Calculated properties

Crystal, Symmetry, Case, Theory, Remark, Result, measured
PdAuNiIn, Pmmm, -, DFT (LDA), -, DOS within ~0.2 eV of E_F 0.269 states/eV per atom; avg. Fermi velocity v_F 4.169 10⁵ m/s, -
Mg5S4Te, I-4m2, "+2% biaxial strain parallel to (001), zero out-of-plane strain", DFT-PBEsol, -, frequency of the lowest Γ-point optical mode (negative values denote imaginary frequencies) 52.37 1/cm; one-third of the trace of the high-frequency dielectric tensor 4.540; n_∞ (orientational average) 2.131; birefringence (n_e − n_o) -0.005, -
RuAl2, Pnma, -, rSCAN, -, calculated energy gap 0.00 eV, "RuAl2 (Fddd): band gap = 0.3 eV (polycrystal, 95% dense, Arrhenius fit of resistivity above 500 K)"
TiOs2Ge, Fm-3m, -, DFT-PBEsol, without LO-TO splitting, top zone-centre optical mode 254 1/cm, -
CuPt-type InAlP2, -, -1% uniaxial deformation along [0001], DFT (r2SCAN), -, average transverse strain 0.223 %, -
LaLu2Y3Bi6, C2/m, -, DFT-PBEsol, -, calculated energy gap 0.00 eV, -
CaMg2H6, P4/mmm, +2.4% biaxial strain in the (110) plane, DFT (r2SCAN), -, frequency of the lowest Γ-point optical mode (negative values denote imaginary frequencies) 115.5 1/cm; one-third of the trace of the high-frequency dielectric tensor 3.521; n_∞ (orientational average) 1.876, -
SrCo3AlGa, P6_3/mmc, -, DFT-PBEsol, -, bulk modulus B 114 GPa, -
Sr2IrPtN2, Pmmm, -, optB88-vdW, -, DOS within ~0.2 eV of E_F 0.296 states/eV per atom, -
Rb4AuBr3, Cmmm, -, LDA (VWN), doubtful, hole effective mass (harmonic mean over directions) 3.342 m₀, -
ScTaO2, R3m, on the lattice of ScTaN2, OFR2, -, DOS within ~0.2 eV of E_F 0.512 states/eV per atom; avg. Fermi velocity v_F 2.843 10⁵ m/s, -
MnSn, P2_13, -, DFT (LDA), -, DOS within ~0.2 eV of E_F 0.960 states/eV per atom; DOS spin polarization near E_F -45.69 %; maximum local spin moment 3.585 Bohr magnetons, -
AgScGeO4, I-4, -, WC, -, calculated minimum vertical band gap 2.176 eV, -
LiCu2VS3Se, Cm, -, hybrid DFT (HSE06), -, volume 22.7 A^3/atom, -
Ba2CuAgC, P4/mmm, -, MACE-MPA-0 (machine-learned potential), without LO-TO splitting, top zone-centre optical mode 514 1/cm, -
Na2PbGeSe4, Cm, -, hybrid DFT (HSE06), -, enthalpy of formation -0.77 eV/atom, -